Calculated properties

We ran r2SCAN on RuIr3 (space group Pm-3m) and found that its bulk modulus B is 370 GPa. In the lab, Ir0.75Ru0.25 (alloy, Fm-3m) shows a bulk modulus of 332 GPa (X-ray diffraction in a diamond anvil cell).
When Mo2CrN (space group P63/mmc) is calculated with mBEEF (remark: doubtful: it includes the strain energy of another functional's geometry), the E_form is 0.18 eV per atom.
When MgZnGa2Al2O8 (space group Imm2) (-1.5% biaxial strain in the (001) plane, other dimensions held) is calculated with mTASK, the strong-absorption edge at α = 10 × 10⁴ cm⁻¹ is 6.878 eV, the spectral reflectance at 589 nm is 6.207 %, the real refractive index (589 nm) is 1.664, the 589 nm extinction coefficient is 0.000, the real refractive index (193 nm) is 1.870 and the 193 nm extinction coefficient is 0.103.
When MoWCoNi2Si4 (space group C2) (at 8 GPa) is calculated with PET-MAD-S 1.6 (machine-learned potential), the atomic volume is 13.4 A^3/atom.